Simulation summary

With SevenNet-0 (machine-learned potential), we obtain for Sn3SiO8 (space group R-3) an elastic constant C44 of 85.72 GPa, a Poisson's ratio (Hill average) of 0.290, a longitudinal speed of sound in a polycrystal of 7.256 km/s, a transverse speed of sound in a polycrystal of 3.945 km/s and an elastic Debye temperature of 598.7 K. With vdW-DF-cx, we obtain for ScCu3In2O6 (space group C2/m) (+2.4% biaxial strain in the (001) plane) a calculated band gap of 1.00 eV. Calculations on orthorhombic Nb2TiHf2N5 (space group Immm) (+0.75% biaxial strain in the (010) plane) with LDA (VWN) yield a density of states within about 0.2 eV of the Fermi level of 0.436 states/eV per atom. Calculations on ZnIn2Se4 (space group I-4) (-2% biaxial strain in the (001) plane) with HSE06+D3(BJ) yield a calculated smallest direct gap of 1.858 eV. In experiments on unstrained ZnIn2Se4 (thiogallate, I-4), the smallest direct gap is 1.82 eV (300 K, optical). With DFT-LDA, we obtain for orthorhombic YTe3 (space group Cmcm) (+1.5% shear strain between [010] and [001]) a density of states within about 0.2 eV of the Fermi level of 0.242 states/eV per atom. With PET-OMat-S (machine-learned potential), we obtain for tetragonal GaIn2As3 (space group I-4m2) (-2.4% biaxial strain in the (001) plane, other dimensions held) (remark: without LO-TO splitting) a highest zone-center phonon frequency of 244 cm-1. Calculations on orthorhombic Sn2CuAg5 (space group Pmm2) (+2.4% uniaxial strain along [100]) with DFT (PBE) yield a longest distance from Sn to its first shell of neighbours of 3.041 Å and a mean transverse strain of -0.871 %. With GFN1-xTB (tight binding), we obtain for trigonal ordered Ge0.25Si0.75C (space group P3m1) (at 10 GPa) a volume of 11.2 Å³/atom. Calculations on orthorhombic ordered AlP0.5As0.25Sb0.25 (space group Pmm2) (at 6 GPa) with PET-OMat-S (machine-learned potential) yield a volume of 21.9 Å³/atom. With DFT (PBEsol), we obtain for orthorhombic TaPb2ScO6 (space group Pmm2) a mean electron effective mass of 0.34 m_e. With rev-vdW-DF2, we obtain for trigonal GeBiSb3S7 (space group P3m1) a density of 5.035 g/cm³, a mean distance to the nearest neighbour of 2.719 Å, a lattice constant a of 3.925 Å, a lattice constant c of 21.54 Å and a mean distance from the S site to its first shell of neighbours of 2.792 Å. Calculations on Cd3B2Si3C2 (space group P-6m2) with DFT (PBE) yield a volume of 14.7 Å³/atom. Calculations on rutile-type CaBr2 (space group P42/mnm) (-2% uniaxial strain along [110]) with DFT (PBEsol) yield a lattice constant a of 6.661 Å, a lattice constant c of 4.382 Å, a density of 3.415 g/cm³, a mean distance to the nearest neighbour of 2.854 Å, a shortest distance from Ca to its first shell of neighbours of 2.836 Å and a longest distance from Ca to its first shell of neighbours of 2.881 Å. In the lab, unstrained CaBr2 (Pnnm) shows a density of 3.353 g/cm³ (given as specific gravity). Calculations on tetragonal Pb4C3Ge (space group P-4m2) with r2SCAN meta-GGA yield a bulk modulus of 70 GPa. Calculations on rhombohedral ScLiF4 (space group R-3m) with vdW-DF2 (remark: doubtful) yield a mean electron effective mass of 7.78 m_e. With r2SCAN meta-GGA, we obtain for wurtzite InAs (space group P63mc) (+0.75% shear strain between [1-100] and [11-20]) (remark: doubtful: the gap is so narrow that the bands may be crossed or inverted) a calculated smallest direct gap of 0.125 eV. Measurements on InAs (wurtzite, P63mc) find a band gap of 0.44 eV (nanostructure, 300 K, polarized photocurrent spectroscopy). Calculations on a two-dimensional (2D) nanosheet of ordered W0.5Mo0.5S2 (+1.5% biaxial strain in its plane) with HSEsol yield an electron affinity of 4.15 eV. With PET-OMAD-S (machine-learned potential), we obtain for orthorhombic PbSiGe2 (space group Pmm2) (+1.5% uniaxial strain along [100]) an energy relative to the unstrained cell of 1.186 meV/atom and a uniaxial stress, positive in tension of 1.020 GPa. With DFT (PBE), we obtain for Ge-II a density of states within about 0.2 eV of the Fermi level of 0.411 states/eV per atom and a mean Fermi velocity of 13.10 10⁵ m/s. Calculations on CaFe2O4 (space group I41/amd) with MS2 (remark: doubtful: it includes the strain energy of another functional's geometry) yield a formation energy of -2.01 eV/atom. When CaFe2O4 (Pnma) is measured, the formation enthalpy is -1476.5 kJ/mol (298 K). With PET-OMAD-S (machine-learned potential), we obtain for rhombohedral ZnSiN2 (space group R3m) (+0.8% biaxial strain in the (0001) plane) an energy relative to the unstrained cell of 1.523 meV/atom and a mean in-plane stress, positive in tension of 2.966 GPa. Calculations on Ru2Ir (space group C2/c) with optB88-vdW yield a volume of 14.1 Å³/atom. With DFT (PBE), we obtain for monoclinic Ni2Nd6Si3 (space group Pm) a volume of 24.5 Å³/atom. With PBE+D3(BJ), we obtain for TiSnS4 (space group P3m1) (-1.5% uniaxial strain along [11-20]) a mean transverse strain of 0.328 %. With r2SCAN meta-GGA, we obtain for cubic HfO2 (space group Fm-3m) (remark: doubtful: it includes the strain energy of another functional's geometry) a formation energy of -3.84 eV/atom. In the lab, HfO2 (monoclinic, P21/c) shows a formation enthalpy of -1144.7 kJ/mol, or -3.9547 eV/atom (298 K). Calculations on tetragonal SiO2 (space group I41/amd) with WC yield a calculated band gap of 6.07 eV. Measurements on SiO2 (amorphous, fused silica) find a band gap of 8.9 eV. With DFT (PBE), we obtain for orthorhombic ordered In0.2Ga0.4Al0.4P (space group Imm2) (-3.6% biaxial strain in the (010) plane, other dimensions held) a calculated smallest direct gap of 1.040 eV. With r2SCAN+rVV10, we obtain for orthorhombic TaLiO3 (space group Pnma) a calculated band gap of 3.08 eV. When TaLiO3 (R3c) is measured, the band gap is 4.7 eV. With DFT-LDA, we obtain for monoclinic ordered Mg0.5Zn0.5O (space group Pm) (-1% biaxial strain in the (001) plane) a calculated band gap of 2.31 eV. Experiment gives Mg0.5Zn0.5O (alloy) a band gap of 4.5 eV (film, metastable solid solution). With HSEsol, we obtain for KBi4O6I (space group P6/mmm) a calculated smallest direct gap of 3.073 eV. With PET-OMat-S (machine-learned potential), we obtain for RuCoPtSi6 (space group Imm2) (remark: doubtful: it relaxed to a cell whose proportions differ from the given one's by over 8%) a bulk modulus of 149 GPa. With DFT (PBE), we obtain for cubic perovskite HgCsCl3 (-0.75% uniaxial strain along [110]) a lowest optical phonon at the zone centre (negative if imaginary) of 34.82 cm⁻¹.